DFT results

Na2SrSnI6 (space group R3, #146) / hybrid DFT (HSE06) / computed lowest direct band-gap energy E_dir 3.764 eV
ZnBiBr (space group Cmcm, #63) / MN15 / computed lowest direct band-gap energy E_dir 1.408 eV
gamma-InSe (space group R3m, #160), shear strain of +1.12% between the [1-100] and [11-20] directions / HSE06+D3 / computed lowest direct band-gap energy E_dir 1.220 eV / E_strain 0.297 meV atom⁻¹ / τ 0.274 GPa; vs experiment: unstrained InSe (rhombohedral, R3m): smallest direct gap 1.35 eV
Cs3LaIn2S6 (space group Cm, #8) / DD-r²SCANH / computed lowest direct band-gap energy E_dir 3.673 eV
BaZn2O3 (space group Immm) / MS0 / computed lowest direct band-gap energy E_dir 2.388 eV
SnGeCO6 (space group P312, #149) / revPBE0 / computed lowest direct band-gap energy E_dir 3.722 eV
AuPbCl3 (space group Pm, #6) / HISS / computed lowest direct band-gap energy E_dir 4.792 eV
Li3N (space group Pm-3m), +1% uniaxial strain along [001] / DFT (r2SCAN) / computed lowest direct band-gap energy E_dir 2.005 eV
LiSr2AuO4 (space group P4/mmm, #123) / hybrid DFT (HSE06) / computed lowest direct band-gap energy E_dir 2.930 eV
Rb4GaBr5 (space group I4, #79), lattice fixed to that of K4GaBr5 / TASK / computed lowest direct band-gap energy E_dir 4.880 eV
AuAgCl6 (space group R-3, #148), (0001) plane strained biaxially by -1% / DFT-PBEsol / computed lowest direct band-gap energy E_dir 0.385 eV
N (space group C222_1, #20), at 1 GPa / HSE06+D3 / computed lowest direct band-gap energy E_dir 9.535 eV; vs experiment: N2 (Pa-3): optical gap 8.5 eV (film, 6 K, VUV absorption)
Ga2AlB2N5 (space group Imm2), at 6 GPa / SCAN / computed lowest direct band-gap energy E_dir 3.424 eV
chalcopyrite BeSiN2 (space group I-42d), at 7.5 GPa / DSH / computed lowest direct band-gap energy E_dir 5.734 eV
2H-CuAlO2 (space group P6_3/mmc, #194), uniaxially strained by -1.5% along [1-100] / DFT (r2SCAN) / computed lowest direct band-gap energy E_dir 2.823 eV
CaMg2N2 (space group P-3m1, #164) / GLLB-SC / computed lowest direct band-gap energy E_dir 4.250 eV; vs experiment: band gap 3.2 eV (trigonal P-3m1, powder, 300 K, diffuse reflectance)